Simulation summary

[MACE-MPA-0 (machine-learned potential)] η-AuSn4 in Ccce, No. 68, -3% uniaxial strain along [100]: cell volume per atom = 26.1 Å³/atom [experiment: unstrained AuSn4 (Aea2): volume = 24.84 Å³/atom (diffraction)]
[PET-OMAD-S (machine-learned potential)] Pb2Sn4Te3Se3 in C2/m, No. 12: polycrystalline shear wave velocity = 1.689 km/s, Θ_D (elastic) = 182.1 K
[SOGGA] MgMo4AlC2 in P-6m2: cell volume per atom = 13.5 Å³/atom
[LAK] alpha-iron disilicide: cell volume per atom = 12.4 Å³/atom [experiment: volume = 12.88 Å³/atom (diffraction)]
[TM] CuAg2Al3S6 in C2, No. 5: mixing energy relative to CuAlS2 and AgAlS2 in the P-4m2 structure = 15.87 meV/atom
[hybrid DFT (HSE06)] Sc2SiGe in Amm2, No. 38: softest optical mode frequency at q = 0 (negative if unstable) = 153.1 cm-1
[hybrid DFT (HSE06)] Fe5Ge in C2/m, No. 12: calculated band gap E_g = 0.00 eV
[hybrid DFT (HSE06)] CoNiSi2 in Pmn21, No. 31 (remark: doubtful: it includes the strain energy of another functional's geometry): E_form = -0.43 eV/atom
[RS-DDH] nickel(II) perrhenate in P-3m1, No. 164, +1% biaxial strain in the (0001) plane: net magnetization = 0.18 μ_B/atom
[DFT-LDA] Cd2Si2P3Sb in C2: E_form = -0.10 eV/atom
[PET-OMat-S (machine-learned potential)] Cd2MnS3 in P63mc, No. 186, +3% biaxial strain in the (11-20) plane (remark: not the ground state): softest optical mode frequency at q = 0 (negative if unstable) = 26.14 cm-1
[DFT (PBEsol)] scandium dioxide in P-1, No. 2: softest optical mode frequency at q = 0 (negative if unstable) = 91.22 cm-1
[hybrid DFT (HSE06)] Na4Be4AsP3 in I4mm, No. 107, at 9 GPa: calculated E_g^dir = 2.252 eV
[hybrid DFT (HSE06)] Ga2AlBP4 in P-42m: E_form = -0.41 eV/atom
[HSE12] Ta2VRh in P4/mmm: calculated band gap E_g = 0.00 eV
[PET-MAD-S 1.6 (machine-learned potential)] Al5PAs4 in Imm2: incompressibility = 70 GPa